Crystal & Symmetry & System & Theory & Remark & Result & lab value \\
\hline
NiAgF2 & R-3m & (11-20) surface, 7.3 Å film & DFT-r2SCAN & doubtful & density of states within about 0.2 eV of the Fermi level 0.349 states/eV per atom; spin polarisation near the Fermi level -74.09 % & - \\
Y$_{3}$Cu$_{2}$Al intermetallic & No. 123 & (110) surface, 4.9 Å film & DFT-r2SCAN & - & density of states within about 0.2 eV of the Fermi level 1.121 states/eV per atom & - \\
Mn$_{3}$Pt intermetallic & No. 221 & - & DFT-HSE06 & - & density of states within about 0.2 eV of the Fermi level 0.237 states/eV per atom; spin polarisation near the Fermi level -9.10 %; largest spin moment on one atom 3.827 μB & ordered moment 3 μB (for Mn, give or take 0.3, at 77 K, by neutron diffraction, on a powder) \\
YPt2Al & P63/mmc & (10-10) surface, 11.2 Å film & GAM & - & density of states within about 0.2 eV of the Fermi level 0.550 states/eV per atom & - \\
Rh4Co5 & I4/mmm & - & DFT-PBEsol & - & density of states within about 0.2 eV of the Fermi level 1.413 states/eV per atom; spin polarisation near the Fermi level -14.76 %; shear modulus (Hill average) 122.2 GPa; Young's modulus (Hill average) 313.9 GPa; elastic constant C11 439.7 GPa; elastic constant C12 91.34 GPa & - \\
titanium vanadium silicide (Ti$_{2}$VSi$_{2}$) & No. 127 & (100) surface, 6.4 Å film & PBEsol+SOC & - & density of states within about 0.2 eV of the Fermi level 0.925 states/eV per atom; largest spin moment on one atom 1.097 μB; largest orbital moment on one atom, in size 0.024 μB & - \\
Hf3Zr3GaSb2 & P-62m & (10-10) surface, 19.5 Å film & GAM & - & density of states within about 0.2 eV of the Fermi level 0.796 states/eV per atom & - \\
Mg2Sc3Ni2 & Cmmm & (110) surface, 3.6 Å film & DFT-r2SCAN & - & density of states within about 0.2 eV of the Fermi level 0.965 states/eV per atom; spin polarisation near the Fermi level 26.12 %; largest spin moment on one atom 0.940 μB & - \\
hafnium platinum selenide (Hf$_{6}$PtSe$_{2}$) & No. 189 & (10$\bar{1}$0) surface, 12.8 Å film & DFT-r2SCAN & - & density of states within about 0.2 eV of the Fermi level 0.708 states/eV per atom & - \\
V$_{8}$W intermetallic & No. 139 & (101) surface, 5.7 Å film & HSEsol & - & density of states within about 0.2 eV of the Fermi level 0.790 states/eV per atom & - \\
titanium rhodium sulfide (Ti$_{2}$RhS$_{4}$) & No. 12 & - & DFT-PBEsol & - & density of states within about 0.2 eV of the Fermi level 0.512 states/eV per atom; shear modulus (Hill average) 65.71 GPa; Young's modulus (Hill average) 165.7 GPa; Poisson's ratio (Hill average) 0.261; longitudinal speed of sound in a polycrystal 6.436 km/s; transverse speed of sound in a polycrystal 3.662 km/s & - \\
Y2PtSi & Amm2 & (010) surface, 5.9 Å film & DFT-PBEsol & - & density of states within about 0.2 eV of the Fermi level 0.974 states/eV per atom & - \\
SrMg$_{2}$Pt intermetallic & No. 63 & (001) surface, 8.1 Å film & r2SCAN+SOC & - & density of states within about 0.2 eV of the Fermi level 0.531 states/eV per atom & - \\
HfAuAg & P4/nmm & (100) surface, 6.9 Å film & HISS+SOC & - & density of states within about 0.2 eV of the Fermi level 0.472 states/eV per atom & - \\
Ru$_{2}$ZnAl$_{3}$ intermetallic & No. 123 & (101) surface, 8.7 Å film & DFT-r2SCAN & - & density of states within about 0.2 eV of the Fermi level 0.358 states/eV per atom & - \\
CoPdAu$_{2}$Sn$_{4}$ intermetallic & No. 12 & (010) surface, 6.2 Å film & DFT-HSE06 & - & density of states within about 0.2 eV of the Fermi level 0.344 states/eV per atom & - \\